Relaxed structures from a DFT study of Er on Te's site in TeO2 (P41212)

They can include metastable forms and reference structures, such as a clean host or a free molecule. Learned potentials proposed many of the starting structures, and made any amorphous part.

A periodic cell (ErO32Te15, charge -1), relaxed in r2SCAN with forces of up to 0.21 eV/Å left:
48
Lattice="-9.6885 0 0 0 -9.6885 0 -4.8443 -4.8443 7.7035" pbc="T T T"
Te -9.516 -4.732 0.018
Te -4.678 -4.678 0
Er -0.045 -0.047 0.001
O -8.035 -6.044 0.525
O -7.985 -1.295 0.505
O -2.95 -1.085 0.458
O -3.122 -5.963 0.577
O -4.181 -8.4 1.398
O -4.152 -3.478 1.358
O -8.972 -8.446 1.52
O -8.971 -3.647 1.46
Te -7.562 -7.258 1.932
Te -7.374 -2.327 1.912
Te -2.517 -2.264 1.882
Te -2.578 -7.115 1.969
O -10.801 -10.362 2.277
O -10.909 -5.547 2.42
O -6.129 -10.33 2.459
O -6.084 -5.48 2.505
O -8.505 -11.475 3.328
O -3.633 -11.367 3.28
O -8.525 -6.584 3.424
O -3.673 -6.575 3.401
Te -9.746 -9.854 3.809
Te -4.974 -9.818 3.851
Te -9.819 -4.974 3.851
Te -5.01 -4.902 3.895
O -11.418 -8.515 4.303
O -11.43 -3.68 4.279
O -6.522 -8.474 4.423
O -6.629 -3.658 4.378
O -5.486 -10.971 5.247
O -10.325 -10.927 5.2
O -10.392 -6.063 5.284
O -5.518 -5.956 5.428
Te -11.959 -7.422 5.735
Te -12.103 -12.407 5.771
Te -7.171 -12.215 5.794
Te -7.108 -7.361 5.822
O -13.292 -4.128 6.183
O -8.492 -4.125 6.245
O -13.244 -9.025 6.306
O -8.322 -8.997 6.344
O -10.806 -7.966 7.127
O -10.89 -12.88 7.178
O -6.138 -12.832 7.2
O -5.929 -7.794 7.246
Te -9.577 -14.36 7.687

A periodic cell (ErO32Te15, charge +1), relaxed in r2SCAN with forces of up to 0.17 eV/Å left:
48
Lattice="-9.6885 0 0 0 -9.6885 0 -4.8443 -4.8443 7.7035" pbc="T T T"
Te -9.522 -4.704 0.03
Te -4.649 -4.712 0.026
Er -0.298 -0.336 0.179
O -8.16 -6.142 0.531
O -8.072 -1.259 0.485
O -2.819 -1.055 0.527
O -3.073 -5.951 0.594
O -4.191 -8.368 1.421
O -4.182 -3.449 1.368
O -8.934 -3.651 1.483
O -9.144 -8.559 1.712
Te -7.667 -7.341 1.925
Te -7.35 -2.298 1.855
Te -2.56 -2.349 1.916
Te -2.56 -7.111 1.987
O -6.089 -10.282 2.333
O -10.724 -10.482 2.365
O -6.031 -5.58 2.476
O -10.93 -5.542 2.451
O -3.611 -11.317 3.29
O -8.351 -11.433 3.393
O -8.539 -6.564 3.434
O -3.618 -6.626 3.45
Te -4.973 -9.742 3.746
Te -9.688 -9.796 3.787
Te -9.811 -5.019 3.872
Te -5.008 -4.979 3.882
O -11.379 -8.599 4.306
O -6.62 -3.663 4.252
O -6.559 -8.488 4.39
O -11.572 -3.738 4.412
O -5.518 -10.944 5.106
O -10.286 -11.027 5.199
O -10.368 -6.108 5.301
O -5.554 -5.999 5.424
Te -7.073 -12.14 5.594
Te -11.864 -12.11 5.701
Te -11.936 -7.478 5.739
Te -7.112 -7.377 5.807
O -13.219 -9.077 6.312
O -8.327 -4.053 6.336
O -4.478 -13.365 6.373
O -8.295 -9.047 6.364
O -5.73 -12.832 6.945
O -10.795 -8.006 7.135
O -10.953 -12.925 7.153
O -5.905 -7.736 7.258
Te -9.495 -14.326 7.68

A periodic cell (ErO32Te15, charge +3), relaxed in r2SCAN with forces of up to 0.24 eV/Å left:
48
Lattice="-9.6885 0 0 0 -9.6885 0 -4.8443 -4.8443 7.7035" pbc="T T T"
Te -4.751 -4.75 0.002
Er -0.549 -0.552 0
Te -9.443 -4.734 0.086
O -8.183 -1.088 0.508
O -2.977 -1.145 0.468
O -3.025 -5.794 0.567
O -8.234 -6.239 0.804
O -4.254 -8.165 1.233
O -8.973 -3.564 1.498
O -4.328 -3.584 1.463
Te -2.679 -2.439 1.86
Te -7.452 -2.135 1.864
Te -2.616 -6.979 1.951
O -10.895 -10.481 2.204
Te -7.486 -7.248 2.223
O -6.114 -10.282 2.413
O -10.768 -5.643 2.395
O -9.021 -8.745 2.452
O -5.991 -5.651 2.543
O -3.666 -11.416 3.308
O -8.491 -11.271 3.431
O -3.595 -6.27 3.472
Te -9.888 -9.907 3.65
O -8.339 -6.47 3.694
Te -4.996 -9.838 3.857
Te -9.777 -4.934 3.852
O -11.309 -3.491 4.009
Te -5.064 -5.043 4.053
O -11.111 -8.437 4.231
O -6.43 -3.649 4.272
O -6.577 -8.513 4.402
O -10.494 -10.833 5.161
O -3.898 -4.174 5.245
O -5.439 -10.962 5.296
O -10.489 -5.922 5.309
Te -12.092 -12.328 5.479
O -5.632 -6.052 5.5
Te -6.979 -12.304 5.842
Te -11.823 -7.459 5.752
Te -7.284 -7.518 5.847
O -8.41 -4.132 6.207
O -8.427 -9.164 6.25
O -13.012 -9.098 6.473
O -11.085 -13.077 6.899
O -10.641 -7.868 7.138
O -5.932 -13.032 7.198
O -5.99 -7.814 7.24
Te -9.579 -14.285 7.62

A periodic cell (ErO32Te15, atomic moments summing to 0.9 μB), relaxed in r2SCAN with forces of up to 0.16 eV/Å left:
48
Lattice="-9.6885 0 0 0 -9.6885 0 -4.8443 -4.8443 7.7035" pbc="T T T"
Te -9.529 -4.726 0.007
O -8.077 -6.089 0.547
O -7.987 -1.287 0.476
O -2.984 -1.103 0.463
O -3.13 -5.949 0.588
O -4.206 -8.391 1.395
O -8.966 -3.651 1.446
O -4.182 -3.483 1.369
O -8.921 -8.525 1.607
Te -7.383 -2.312 1.895
Te -2.545 -2.29 1.883
Te -7.545 -7.236 1.966
Te -2.584 -7.112 1.972
O -10.821 -10.351 2.231
O -6.12 -10.346 2.447
O -10.902 -5.563 2.414
O -6.092 -5.571 2.54
O -8.522 -11.449 3.307
O -3.623 -11.388 3.313
O -3.66 -6.573 3.426
O -8.526 -6.604 3.453
Te -9.783 -9.857 3.763
Te -9.824 -4.986 3.849
Te -4.981 -9.826 3.852
Te -5.014 -4.936 3.929
O -11.443 -3.685 4.246
O -11.414 -8.502 4.271
O -6.542 -8.47 4.389
O -6.607 -3.676 4.389
O -10.421 -10.934 5.156
O -5.5 -10.967 5.256
O -10.405 -6.06 5.286
O -5.507 -5.973 5.465
Te -12.075 -12.393 5.731
Te -11.955 -7.429 5.727
Te -7.156 -12.228 5.803
Te -7.132 -7.388 5.817
O -13.366 -4.07 6.099
O -13.234 -9.053 6.303
O -8.328 -9.026 6.33
O -8.494 -4.124 6.252
O -10.795 -7.976 7.112
O -10.928 -12.919 7.151
O -6.132 -12.832 7.222
O -5.945 -7.826 7.236
Te -9.57 -14.374 7.692
Te -9.528 -9.53 7.702
Er -4.905 -4.904 7.702

A periodic cell (ErO32Te15, charge +2, atomic moments summing to 0.8 μB), relaxed in r2SCAN with forces of up to 0.49 eV/Å left:
48
Lattice="-9.6885 0 0 0 -9.6885 0 -4.8443 -4.8443 7.7035" pbc="T T T"
Te -9.492 -4.721 0.009
O -7.773 -5.883 0.42
O -2.957 -1.137 0.459
O -8.736 -8.439 0.621
O -3.138 -5.961 0.555
O -8.209 -1.301 0.569
O -4.12 -8.441 1.42
O -4.197 -3.505 1.392
O -9.034 -3.687 1.505
Te -7.239 -6.955 1.89
Te -2.621 -2.365 1.9
Te -7.447 -2.312 1.919
Te -2.61 -7.066 1.991
O -10.78 -10.322 2.247
O -6.16 -10.362 2.436
O -11.136 -5.406 2.526
O -6.105 -5.437 2.498
O -8.674 -6.639 3.042
O -3.634 -11.411 3.324
O -8.55 -11.472 3.379
O -3.812 -6.604 3.378
Te -9.74 -9.826 3.745
Te -5.016 -9.862 3.849
Te -9.86 -5.017 3.85
Te -4.981 -4.899 3.953
O -11.447 -8.658 4.322
O -6.627 -3.707 4.319
O -6.565 -8.481 4.376
O -11.481 -3.83 4.658
O -10.279 -10.95 5.2
O -10.249 -6.294 5.173
O -5.516 -11.007 5.263
O -5.477 -5.937 5.451
Te -11.909 -7.455 5.708
Te -7.156 -12.292 5.778
Te -11.798 -12.082 5.808
Te -7.208 -7.467 5.799
O -8.533 -4.189 6.194
O -13.287 -8.964 6.278
O -8.349 -9.041 6.307
O -13.284 -13.58 7.076
O -6.147 -13.055 7.129
O -10.806 -7.983 7.145
O -5.982 -7.8 7.241
O -10.728 -12.617 7.279
Te -9.566 -14.337 7.691
Te -9.541 -9.541 7.702
Er -5.332 -5.333 7.701

A periodic cell (ErO32Te15, charge +1), relaxed in r2SCAN with forces of up to 0.19 eV/Å left:
48
Lattice="-9.6885 0 0 0 -9.6885 0 -4.8443 -4.8443 7.7035" pbc="T T T"
Te -9.527 -4.78 0.023
Te -4.753 -4.669 0.119
Er -0.372 -0.188 0.198
O -8.164 -1.245 0.51
O -2.767 -0.982 0.49
O -7.999 -6.062 0.554
O -3.087 -5.785 0.712
O -4.287 -8.211 1.297
O -4.191 -3.313 1.308
O -9.027 -3.661 1.462
O -9.071 -8.487 1.582
Te -7.61 -7.362 1.882
Te -7.463 -2.297 1.871
Te -2.519 -2.312 1.857
Te -2.619 -7.005 2.043
O -10.759 -10.387 2.337
O -6.124 -10.355 2.41
O -10.802 -5.665 2.428
O -5.801 -5.351 2.542
O -3.564 -11.342 3.295
O -8.49 -11.478 3.396
O -8.381 -6.597 3.438
O -3.591 -6.341 3.591
Te -5.002 -9.829 3.821
Te -9.745 -9.866 3.85
Te -9.718 -5.035 3.852
O -11.302 -3.627 4.104
Te -5.057 -5.058 4.183
O -11.424 -8.54 4.334
O -6.61 -8.602 4.439
O -6.481 -3.706 4.406
O -10.437 -10.988 5.232
O -5.428 -11.013 5.225
O -10.363 -6.076 5.286
O -3.926 -4.204 5.379
Te -11.97 -12.292 5.515
O -5.631 -6.118 5.598
Te -7.053 -12.204 5.807
Te -11.963 -7.442 5.773
Te -7.267 -7.558 5.856
O -8.468 -4.045 6.222
O -8.472 -9.155 6.328
O -13.272 -9.02 6.317
O -11.11 -13.138 6.999
O -6.042 -12.819 7.23
O -10.838 -7.972 7.185
O -6.098 -7.99 7.283
Te -9.544 -14.306 7.654

A periodic cell (ErO64Te31, charge -1), relaxed in r2SCAN:
96
Lattice="0 9.6885 -7.7035 9.6885 0 -7.7035 -9.6885 0 -7.7035" pbc="T T T"
O -1.116 8.987 -20.883
O 1.174 7.888 -19.746
Te -0.096 9.502 -19.355
O -0.743 8.391 -17.973
O 4.111 8.382 -17.875
Te -2.292 7.113 -17.356
Te 2.524 7.073 -17.329
O -3.568 5.497 -16.809
O 1.259 5.469 -16.78
O -1.143 6.624 -15.953
O 3.689 6.569 -15.933
Te -4.703 4.985 -15.407
Te 0.114 4.956 -15.377
O 6.684 8.55 -14.962
O 1.619 3.617 -14.878
O -3.095 3.709 -14.884
O -8.062 8.326 -14.89
O -3.066 8.543 -14.861
O 1.698 8.502 -14.854
O -4.19 6.117 -14.002
O 0.641 6.085 -13.957
O 5.513 6.151 -14.036
O 0.685 1.224 -13.878
Te 2.118 2.404 -13.502
Te -2.56 2.545 -13.504
Te -7.412 7.32 -13.482
Te -2.575 7.396 -13.456
Te 7.11 7.372 -13.527
Te 2.229 7.398 -13.424
O 3.581 4.244 -13.015
O -6.16 8.97 -13.012
O 3.573 8.994 -12.992
O -6.157 4.105 -12.939
O -1.26 4.136 -12.935
O -1.3 8.946 -12.838
O -3.7 3.06 -12.097
O 5.947 3.055 -12.079
O -3.745 7.903 -12.063
O 6.064 8.014 -12.116
O 1.176 3.098 -11.985
O 1.142 7.948 -11.984
Te 4.653 4.688 -11.581
Te -5.036 9.499 -11.586
Te 4.657 9.588 -11.57
Te -5.001 4.653 -11.528
Te -0.101 4.657 -11.54
Te 9.499 4.653 -11.524
Te -0.186 9.593 -11.459
O -1.739 1.144 -11.125
O 3.035 1.099 -11.055
O -6.631 5.95 -11.03
O 7.904 5.946 -11.047
O 3.062 5.992 -11.013
O -1.673 6.066 -10.994
O 4.104 3.534 -10.169
O 4.136 8.431 -10.173
O 8.97 3.531 -10.096
O -5.445 3.585 -10.092
O -0.695 3.576 -10.116
O -0.702 8.574 -9.929
Te -2.289 2.229 -9.684
Te 2.536 2.247 -9.652
Te -7.284 2.119 -9.607
Te 7.322 2.276 -9.627
Te -2.316 7.11 -9.582
Te 2.547 7.13 -9.604
O -3.601 0.64 -9.151
O 5.995 0.642 -9.221
O 1.245 0.612 -9.113
O -3.534 5.511 -9.073
O 1.259 5.516 -9.055
O -1.183 1.698 -8.256
O -6.068 1.62 -8.231
O 8.33 1.626 -8.22
O 3.653 1.695 -8.223
O 3.713 6.595 -8.226
O -1.135 6.684 -8.149
Te -4.732 0.113 -7.733
Te 0.11 0.109 -7.703
Te 4.95 0.128 -7.744
Te 0.13 4.949 -7.663
Te -4.729 4.958 -7.703
Er -0.092 9.594 -7.703
O -3.121 3.685 -7.177
O 1.695 3.65 -7.183
O 5.518 1.255 -6.35
O 0.613 1.241 -6.292
O -4.218 1.256 -6.328
O 0.643 5.992 -6.184
Te -2.616 2.523 -5.779
Te 2.247 2.535 -5.753
O -1.31 4.111 -5.233
O 1.096 3.033 -4.351
O -1.799 1.176 -3.364
O 3.1 1.179 -3.421
O 1.228 0.682 -1.527

A periodic cell (ErO64Te31, charge +1), relaxed in r2SCAN:
96
Lattice="0 9.6885 -7.7035 9.6885 0 -7.7035 -9.6885 0 -7.7035" pbc="T T T"
O -1.063 8.999 -20.786
O 1.208 7.924 -19.728
Te -0.04 9.542 -19.275
O -1.721 5.966 -18.729
O -0.688 8.411 -17.911
O 4.134 8.431 -17.885
Te -2.259 7.162 -17.364
Te 2.524 7.125 -17.32
O -3.55 5.524 -16.829
O 1.217 5.58 -16.787
O -5.937 6.637 -15.917
O 3.637 6.614 -15.886
O -1.195 6.7 -15.893
Te -4.663 5.014 -15.422
Te 4.898 4.992 -15.32
Te 0.123 5.057 -15.337
Er 9.335 9.513 -15.194
O 1.633 3.732 -14.891
O -3.045 3.769 -14.891
O -8.162 8.415 -14.906
O 6.932 8.638 -14.927
O 1.731 8.625 -14.819
O -3.052 8.71 -14.786
O 5.497 6.327 -14.112
O -4.14 6.18 -14.008
O 0.631 1.273 -13.91
O 0.644 6.211 -13.929
Te 2.071 2.438 -13.571
Te -2.542 2.616 -13.48
Te 7.153 7.338 -13.535
Te -7.451 7.388 -13.528
Te -2.614 7.429 -13.491
Te 2.254 7.545 -13.397
O 3.711 4.312 -13.075
O -6.145 9.009 -13.061
O -6.077 4.192 -12.991
O 3.672 9.015 -13.049
O -1.238 4.192 -12.942
O -1.113 9 -12.769
O -3.683 3.119 -12.069
O -3.709 7.965 -12.059
O 6.107 7.986 -12.12
O 6.003 3.067 -12.027
O 1.216 3.179 -12.021
O 1.248 8.25 -11.865
Te 4.707 4.724 -11.576
Te -5.055 9.544 -11.613
Te 4.782 9.575 -11.616
Te -5.015 4.715 -11.54
Te -0.093 4.7 -11.532
Te 9.547 4.708 -11.536
O -6.417 1.3 -11.307
Te -0.207 9.477 -11.228
O 3.005 1.113 -11.097
O -1.704 1.156 -11.08
O -6.617 5.966 -11.004
O -1.736 6.031 -10.988
O 3.08 6.013 -11.014
O 4.123 3.553 -10.196
O 4.162 8.484 -10.217
O -5.58 3.566 -10.129
O -0.638 3.573 -10.121
O 9.079 3.569 -10.095
Te -7.165 2.291 -9.895
O -0.77 8.475 -9.761
Te -2.257 2.289 -9.684
Te 2.565 2.281 -9.692
Te 7.481 2.332 -9.633
Te 2.587 7.15 -9.599
Te -2.443 6.989 -9.545
O -3.636 0.732 -9.186
O 6.142 0.694 -9.25
O 1.216 0.694 -9.081
O -3.682 5.433 -9.122
O 1.244 5.595 -9.053
O -6.321 1.453 -8.425
O 3.721 1.673 -8.305
O 8.489 1.679 -8.238
O -1.21 1.77 -8.198
O -1.293 6.509 -8.114
Te -4.754 0.179 -7.776
Te 5.046 0.198 -7.807
Te 0.154 4.934 -7.664
Te 0.109 0.212 -7.647
O 1.783 3.714 -7.21
O -3.115 3.865 -7.09
O -4.332 1.467 -6.466
O 5.564 1.331 -6.399
O 0.648 1.345 -6.234
O 0.611 6.042 -6.207
Te -2.642 2.575 -5.802
Te 2.317 2.555 -5.812
O -1.234 4.078 -5.219
O 1.275 3.104 -4.337
O -1.58 1.193 -3.375
O 0.967 0.67 -2.378

A periodic cell (ErO64Te31, atomic moments summing to 0.9 μB), relaxed in r2SCAN:
96
Lattice="0 9.6885 -7.7035 9.6885 0 -7.7035 -9.6885 0 -7.7035" pbc="T T T"
O -1.099 8.987 -20.907
O 1.183 7.901 -19.757
Te -0.088 9.498 -19.367
O -0.76 8.375 -18.005
O 4.096 8.398 -17.882
Te -2.297 7.103 -17.373
Te 2.531 7.082 -17.339
O -3.565 5.483 -16.814
O 1.264 5.473 -16.794
O -1.138 6.623 -15.966
O 3.704 6.57 -15.955
Te -4.706 4.983 -15.408
Te 0.105 4.979 -15.398
Er 9.573 9.579 -15.407
O 6.694 8.553 -14.973
O 1.612 3.609 -14.908
O -3.095 3.72 -14.88
O -8.067 8.329 -14.911
O -3.071 8.544 -14.852
O 1.7 8.518 -14.853
O -4.208 6.119 -13.997
O 0.645 6.086 -13.969
O 5.504 6.17 -14.035
O 0.702 1.218 -13.878
Te 2.11 2.426 -13.514
Te -2.57 2.559 -13.495
Te -7.412 7.327 -13.501
Te 7.111 7.37 -13.543
Te -2.59 7.391 -13.441
Te 2.233 7.412 -13.423
O 3.609 4.212 -13.045
O -6.159 8.984 -13.036
O 3.574 9.002 -12.989
O -6.169 4.098 -12.938
O -1.272 4.151 -12.935
O -1.321 8.932 -12.813
O -3.716 3.078 -12.088
O 5.963 3.059 -12.06
O -3.771 7.893 -12.06
O 6.079 8.013 -12.117
O 1.179 3.127 -12.006
O 1.143 7.949 -11.984
Te 4.654 4.67 -11.582
Te -5.044 9.505 -11.6
Te 4.679 9.571 -11.573
Te 9.501 4.65 -11.514
Te -5.027 4.658 -11.534
Te -0.115 4.679 -11.545
Te -0.195 9.602 -11.453
O 3.019 1.105 -11.081
O -6.561 1.185 -11.113
O -1.74 1.152 -11.133
O 7.892 5.923 -11.054
O -6.632 5.969 -11.057
O 3.073 5.98 -11.024
O -1.679 6.083 -10.997
O 4.094 3.527 -10.176
O 4.149 8.423 -10.177
O 8.981 3.535 -10.078
O -5.494 3.616 -10.068
O -0.688 3.58 -10.125
O -0.704 8.595 -9.91
Te -2.273 2.238 -9.689
Te 2.525 2.234 -9.66
Te -7.258 2.11 -9.603
Te 7.324 2.28 -9.614
Te -2.324 7.113 -9.571
Te 2.556 7.123 -9.615
O 5.99 0.653 -9.229
O -3.596 0.645 -9.144
O 1.246 0.605 -9.122
O -3.521 5.503 -9.078
O 1.265 5.518 -9.052
O -1.166 1.706 -8.262
O -6.075 1.613 -8.213
O 8.328 1.625 -8.205
O 3.647 1.689 -8.234
O 3.722 6.598 -8.233
O -1.138 6.696 -8.141
Te -4.705 0.106 -7.718
Te 0.111 0.112 -7.707
Te 4.947 0.138 -7.749
Te -4.723 4.968 -7.703
Te 0.133 4.951 -7.661
O 1.682 3.647 -7.174
O -3.121 3.704 -7.159
O 5.515 1.264 -6.355
O 0.604 1.243 -6.287
O -4.214 1.262 -6.319
O 0.648 5.993 -6.181
Te -2.608 2.534 -5.772
Te 2.227 2.524 -5.75
O -1.294 4.101 -5.231
O 1.1 3.02 -4.327
O -1.791 1.188 -3.359
O 1.216 0.711 -1.532

A periodic cell (ErO64Te31, charge +2, atomic moments summing to 0.8 μB), relaxed in r2SCAN with forces of up to 0.11 eV/Å left:
96
Lattice="0 9.6885 -7.7035 9.6885 0 -7.7035 -9.6885 0 -7.7035" pbc="T T T"
O -1.068 9.015 -20.854
O 1.177 7.859 -19.698
Te -0.061 9.484 -19.297
O -0.693 8.396 -17.913
O 4.131 8.391 -17.901
Te 2.578 7.11 -17.361
Te -2.297 7.107 -17.332
O -3.627 5.531 -16.843
O 1.253 5.526 -16.837
O 3.742 6.58 -15.971
O -5.985 6.612 -15.862
O -1.169 6.555 -15.923
Te -4.719 4.971 -15.407
Te 0.163 5.011 -15.4
O -3.079 3.703 -14.952
O 6.789 8.572 -14.955
O 1.92 3.813 -14.946
O -3.135 8.519 -14.892
O 1.732 8.565 -14.864
O 0.944 1.227 -14.772
O -8.22 8.33 -14.846
O -4.158 6.061 -13.971
O 0.656 6.141 -13.975
O 5.494 6.219 -14.023
Te -2.563 2.582 -13.529
Te 2.491 2.733 -13.518
Te -7.453 7.335 -13.491
Te -2.583 7.393 -13.482
Te 7.086 7.364 -13.49
Te 2.23 7.468 -13.416
O -6.139 4.177 -13.01
O -1.332 4.225 -12.957
O -6.171 8.991 -13.032
O 3.579 4.271 -12.922
O -1.297 8.998 -12.9
O 3.505 9.088 -12.91
O 1.087 3.023 -12.301
O -3.727 3.103 -12.142
O 5.93 3.099 -12.07
O -3.734 7.886 -12.077
O 6.037 8.079 -12.125
O 1.103 7.982 -11.996
Te -4.978 4.744 -11.667
Te -0.105 4.662 -11.6
Te -5.027 9.51 -11.62
Te 9.508 4.665 -11.492
Te -0.207 9.63 -11.518
Te 4.659 9.586 -11.511
Te 4.743 4.712 -11.444
O -1.708 1.107 -11.115
O 3.079 1.146 -11.066
O -6.59 5.934 -11.042
O -1.611 6.042 -10.986
O 3.103 5.966 -10.97
O 7.884 5.959 -11.035
O -6.667 1.091 -10.81
O -0.603 3.509 -10.199
O -5.42 3.583 -10.187
O 4.223 8.361 -10.152
O 8.989 3.522 -10.079
O 4.175 3.553 -10.1
O -0.676 8.625 -9.96
Te -2.222 2.233 -9.695
Te 2.526 2.217 -9.633
Te 7.333 2.239 -9.619
Te -6.957 2.493 -9.591
Te -2.326 7.088 -9.621
Te 2.581 7.128 -9.581
O 5.958 0.646 -9.244
O 1.26 0.636 -9.132
O -3.547 0.658 -9.135
O -3.469 5.496 -9.087
O 1.275 5.547 -9.049
O -8.462 0.945 -8.336
O 8.331 1.471 -8.265
O -1.123 1.734 -8.247
O 3.623 1.678 -8.185
O -5.876 1.922 -8.164
O -1.117 6.792 -8.157
Te 0.127 0.127 -7.704
Te -4.678 0.164 -7.711
Te 4.948 0.157 -7.741
Te 0.156 4.95 -7.666
Te -4.676 5.013 -7.704
Er -0.495 9.195 -7.704
O 1.675 3.623 -7.222
O -3.111 3.741 -7.141
O 5.545 1.274 -6.357
O -4.163 1.253 -6.273
O 0.636 1.26 -6.276
O 0.645 5.959 -6.163
Te 2.216 2.528 -5.774
Te -2.58 2.579 -5.749
O -1.301 4.134 -5.209
O 1.142 3.08 -4.343
O -1.83 1.181 -3.413

A periodic cell (ErO32Te15, charge +2, atomic moments summing to 0.9 μB), relaxed in r2SCAN with forces of up to 0.69 eV/Å left:
48
Lattice="-9.6885 0 0 0 -9.6885 0 -4.8443 -4.8443 7.7035" pbc="T T T"
Te -9.49 -4.7 0.035
Er -0.369 -0.5 0.28
O -8.072 -1.256 0.538
O -8.239 -6.228 0.571
O -3.08 -5.939 0.564
O -2.81 -1.091 0.565
O -4.169 -8.377 1.426
O -4.226 -3.477 1.387
O -8.873 -3.663 1.491
Te -7.275 -2.327 1.842
O -9.217 -8.637 1.854
Te -2.606 -2.408 1.949
Te -7.654 -7.345 1.985
Te -2.579 -7.092 1.959
O -6.071 -10.278 2.322
O -10.699 -10.566 2.429
O -10.927 -5.525 2.437
O -6.108 -5.682 2.479
O -3.632 -11.353 3.325
O -8.245 -11.463 3.448
O -3.643 -6.599 3.426
O -8.563 -6.629 3.487
Te -9.696 -9.632 3.723
Te -4.967 -9.766 3.752
Te -5.036 -5.019 3.828
Te -9.81 -5.011 3.859
O -11.37 -8.543 4.234
O -6.676 -3.701 4.199
O -6.519 -8.456 4.396
O -11.469 -3.659 4.352
O -5.612 -10.979 5.078
Te -7.276 -12.062 5.349
O -10.26 -10.936 5.255
O -10.43 -6.069 5.293
O -5.495 -5.945 5.444
Te -11.75 -12.058 5.681
Te -11.931 -7.457 5.726
Te -7.084 -7.36 5.821
O -13.157 -9.135 6.324
O -8.325 -4.061 6.304
O -8.23 -9.008 6.384
O -4.629 -13.328 6.513
O -5.872 -12.983 6.931
O -10.755 -7.981 7.087
O -10.912 -12.92 7.153
O -5.839 -7.688 7.262
Te -9.483 -14.315 7.666
Te -9.478 -9.553 7.691

A periodic cell (ErO32Te15, charge +2, atomic moments summing to 0.9 μB), relaxed in r2SCAN with forces of up to 0.19 eV/Å left:
48
Lattice="-9.6885 0 0 0 -9.6885 0 -4.8443 -4.8443 7.7035" pbc="T T T"
Te -9.491 -4.759 0.049
Te -4.754 -4.711 0.075
Er -0.484 -0.41 0.13
O -8.15 -1.211 0.487
O -2.869 -1.082 0.49
O -8.21 -6.25 0.654
O -3.085 -5.789 0.68
O -4.275 -8.214 1.29
O -4.296 -3.44 1.424
O -8.939 -3.667 1.499
Te -2.627 -2.391 1.879
Te -7.428 -2.233 1.865
O -9.076 -8.693 1.958
Te -7.608 -7.387 2.038
Te -2.629 -7.008 2.022
O -10.836 -10.459 2.304
O -6.131 -10.316 2.428
O -10.812 -5.638 2.425
O -5.953 -5.502 2.527
O -3.6 -11.348 3.317
O -8.491 -11.37 3.376
O -8.422 -6.62 3.55
O -3.629 -6.348 3.527
Te -9.768 -9.83 3.706
Te -9.74 -4.994 3.848
Te -4.999 -9.83 3.851
Te -5.089 -5.036 4.079
O -11.194 -3.503 4.072
O -11.288 -8.446 4.255
O -6.523 -3.677 4.327
O -6.593 -8.549 4.435
O -3.905 -4.11 5.142
O -10.506 -10.863 5.199
O -5.43 -10.984 5.27
O -10.459 -5.968 5.306
Te -11.93 -12.224 5.493
O -5.629 -6.046 5.557
Te -7.003 -12.267 5.835
Te -11.889 -7.425 5.759
Te -7.251 -7.519 5.872
O -8.433 -4.101 6.223
O -13.104 -9.087 6.419
O -8.39 -9.139 6.365
O -11.05 -13.046 6.972
O -10.7 -7.896 7.128
O -5.953 -12.977 7.192
O -5.989 -7.83 7.283
Te -9.575 -14.288 7.64

A periodic cell (ErO32Te15, charge +2, net moment 1 μB), relaxed in HSE06 with forces of up to 0.23 eV/Å left:
48
Lattice="-9.6885 0 0 0 -9.6885 0 -4.8443 -4.8443 7.7035" pbc="T T T"
Te -9.463 -4.708 0.012
O -7.783 -5.876 0.429
O -2.975 -1.154 0.464
O -8.718 -8.445 0.616
O -3.152 -5.952 0.558
O -8.182 -1.318 0.55
O -4.104 -8.44 1.415
O -4.199 -3.514 1.39
O -9.023 -3.681 1.504
Te -7.248 -6.932 1.894
Te -2.654 -2.364 1.897
Te -7.455 -2.299 1.915
Te -2.626 -7.048 1.987
O -10.783 -10.337 2.26
O -6.153 -10.377 2.436
O -11.124 -5.418 2.523
O -6.115 -5.442 2.509
O -8.667 -6.623 3.05
O -3.641 -11.41 3.323
O -8.543 -11.456 3.373
O -3.809 -6.58 3.371
Te -9.753 -9.844 3.744
Te -9.868 -5.024 3.85
Te -5.032 -9.877 3.85
Te -4.999 -4.91 3.956
O -11.424 -8.654 4.328
O -6.611 -3.7 4.326
O -6.565 -8.487 4.376
O -11.467 -3.825 4.649
O -10.285 -10.962 5.189
O -10.261 -6.281 5.176
O -5.532 -10.999 5.263
O -5.491 -5.94 5.439
Te -11.891 -7.47 5.711
Te -7.142 -12.3 5.783
Te -11.775 -12.093 5.804
Te -7.207 -7.498 5.802
O -8.526 -4.179 6.194
O -8.359 -9.043 6.308
O -13.285 -8.948 6.283
O -13.289 -13.563 7.082
O -6.163 -13.027 7.149
O -10.796 -7.997 7.141
O -5.999 -7.819 7.235
O -10.721 -12.628 7.269
Te -9.552 -14.308 7.687
Te -9.536 -9.537 7.701
Er -5.343 -5.344 7.701

A periodic cell (ErO32Te15, charge +1), relaxed in HSE06 with forces of up to 0.12 eV/Å left:
48
Lattice="-9.6885 0 0 0 -9.6885 0 -4.8443 -4.8443 7.7035" pbc="T T T"
Te -9.505 -4.776 0.029
Te -4.746 -4.661 0.128
Er -0.375 -0.19 0.189
O -8.144 -1.257 0.513
O -2.777 -0.983 0.492
O -7.996 -6.053 0.555
O -3.102 -5.778 0.733
O -4.287 -8.213 1.29
O -4.185 -3.302 1.295
O -9.012 -3.662 1.459
O -9.053 -8.472 1.58
Te -7.616 -7.344 1.881
Te -7.471 -2.293 1.88
Te -2.544 -2.297 1.853
Te -2.635 -6.988 2.057
O -10.763 -10.388 2.351
O -6.125 -10.368 2.419
O -10.804 -5.685 2.436
O -5.769 -5.331 2.552
O -3.566 -11.326 3.285
O -8.495 -11.468 3.389
O -8.378 -6.582 3.428
O -3.593 -6.334 3.597
Te -9.754 -9.876 3.849
Te -5.015 -9.844 3.821
Te -9.724 -5.057 3.853
O -11.291 -3.628 4.107
Te -5.059 -5.068 4.192
O -11.407 -8.546 4.347
O -6.605 -8.609 4.442
O -6.474 -3.718 4.421
O -10.445 -10.989 5.225
O -5.439 -11.011 5.222
O -10.369 -6.084 5.279
O -3.927 -4.2 5.348
Te -11.95 -12.296 5.503
O -5.644 -6.128 5.586
Te -7.05 -12.21 5.797
Te -11.948 -7.461 5.776
Te -7.263 -7.592 5.861
O -8.477 -4.029 6.223
O -8.479 -9.159 6.335
O -13.274 -9.007 6.323
O -11.106 -13.134 6.984
O -6.062 -12.799 7.227
O -10.837 -7.992 7.183
O -6.106 -8.012 7.279
Te -9.544 -14.282 7.647
